Calculated properties

* HfSnS2Se2 (space group Pm): DFT-HSE06 computed smallest direct gap 1.155 eV
* zincblende GaN (110), film thickness 14.6 Å: HSE06@PBE computed smallest direct gap 2.825 eV; vs measured: bulk GaN (zincblende, F-43m): band gap 3.3 eV (0 K, direct)
* rutile-type SiO2 (110), film thickness 5.9 Å: PBE+D3(BJ) computed smallest direct gap 4.226 eV; vs measured: bulk SiO2 (P42/mnm): optical gap 8.75 eV (single crystal, 290 K, optical absorption threshold)
* Mg4CdO5 (010) (space group Immm), film thickness 8.7 Å: DFT-PBEsol computed smallest direct gap 2.224 eV
* SnSiO4 (010) (space group Cmmm), film thickness 6.4 Å: HSE06@PBE computed smallest direct gap 3.400 eV
* SnPtS4 (110) (space group Imma), film thickness 7.6 Å: PBE0@PBE computed smallest direct gap 1.994 eV
* K2PtCl6-type Rb2TiCl6: DFT-HSE06 computed smallest direct gap 3.501 eV
* GeSiO4 (100) (space group P-42_1m), film thickness 6.5 Å: DFT-PBE computed smallest direct gap 2.903 eV